Calculated properties

| formula | space group | case | functional | volume per atom [A^3/atom] | measured |
|---|---|---|---|---|---|
| MgZnO$_{2}$ | No. 122 | (100)-plane biaxial strain: -1% | PBE+D3 | 12.1 | - |
| CeB$_{3}$C$_{3}$ | No. 160 | - | PET-OMat-S (machine-learned potential) | 9.7 | - |
| NaCsSe | No. 129 | - | PET-OMat-S (machine-learned potential) | 41.0 | volume = 33.56 Å³/atom (diffraction) |
| V$_{2}$WMoS$_{8}$ | No. 187 | uniaxial strain ε = +1% along [1$\bar{1}$00] | PBE+D3(BJ) | 17.0 | - |
| SnWO5 | Pm | +3.6% uniaxial strain along [001] | GGA-PBEsol | 14.0 | - |
| Hg$_{2}$ZnTe$_{3}$ | No. 44 | (010)-plane biaxial strain: +1.5% | Stillinger-Weber (force field) | 32.3 | - |
| SnSi$_{5}$C$_{3}$Ge$_{3}$ | No. 156 | uniaxial strain ε = +0.5% along [0001] | PET-MAD-S 1.6 (machine-learned potential) | 16.3 | - |
| zincblende SiGe | No. 216 | - | GGA-PBEsol | 21.4 | - |
| spinel Ni$_{3}$O$_{4}$ | - | (001)-plane biaxial strain: +1% | PET-OMat-S (machine-learned potential) | 10.3 | - |
| YScAlN$_{3}$ | No. 156 | - | PET-MAD-S 1.6 (machine-learned potential) | 11.4 | - |
| β-Cu2HgI4 | I-42m | +2.4% biaxial strain in the (100) plane | MACE-MPA-0 (machine-learned potential) | 36.1 | unstrained Cu2HgI4 (I-42m): volume = 32.45 Å³/atom (diffraction) |
| W$_{2}$Ni | No. 225 | - | GGA-PBEsol | 15.5 | - |
| AuCu$_{3}$Ge$_{4}$ | No. 10 | uniaxial strain ε = +1.5% along [100] | PET-OMat-S (machine-learned potential) | 17.1 | - |
| Si5C7 | Amm2 | at 1 GPa | rev-vdW-DF2 | 12.8 | - |
| NaSrP | No. 189 | (0001)-plane biaxial strain: +1% | GGA-PBE | 26.0 | - |
| CdRuP$_{2}$ | No. 160 | - | PET-OMat-S (machine-learned potential) | 21.2 | - |